Calculated properties

At the PBEsol+D3(BJ) level, C32H26P2O4 [P-1] shows an enthalpy of formation of -0.07 eV atom⁻¹.
At the PBEsol level, AgIn8Bi2 [C2/m] (-3.6% biaxial strain in the (100) plane, other dimensions held) (remark: doubtful) shows an energy relative to the unstrained structure of 24.68 meV/atom.
According to MS0, SeSn2Te [Cm] has a calculated energy gap of 0.30 eV.
According to HSE06, Ge4Si [R-3m] has a calculated minimum vertical band gap of 1.008 eV. Experimentally, Si0.2Ge0.8 (hexagonal (lonsdaleite, 2H) random alloy, P63/mmc) has a band gap of 0.57 eV (nanostructure, 4 K, photoluminescence).